According to PBE, SrAl2HfO6 (Imm2) (+1% isotropic strain within the (100) plane) has a theoretical VBM–CBM gap of 4.11 eV. At the PBEsol level, InGa2AlO6 (R3) (-1.5% uniaxial strain along [1-100]) shows a theoretical VBM–CBM gap of 2.64 eV. At the r2SCAN level, WC-type NbN (P-6m2) (at 12 GPa) shows a theoretical VBM–CBM gap of 0.00 eV. When NbN (Fm-3m) at ambient pressure is measured, the band gap is 0 eV (a metal, no gap). According to LDA, ordered Ge1.5Si1.5N4 (Pm) (uniaxial strain ε = -2.25% along [010]) has a theoretical VBM–CBM gap of 3.46 eV. At the GFN1-xTB (tight binding) level, WNb3S7Se (P3m1) (+1% biaxial (0001) strain at constant perpendicular cell length) shows a theoretical VBM–CBM gap of 0.00 eV. At the PBEsol level, RhNi5Al6 (P4/mmm) shows a theoretical VBM–CBM gap of 0.00 eV. At the WC level, a two-dimensional crystal of ordered WSe1.5S0.5 shows a theoretical VBM–CBM gap of 1.58 eV. At the r2SCAN level, 3C-SiC (uniaxial strain ε = +3.6% along [110]) shows a theoretical VBM–CBM gap of 1.36 eV. Experiment gives unstrained SiC (3C, F-43m) a band gap of 2.4 eV (indirect).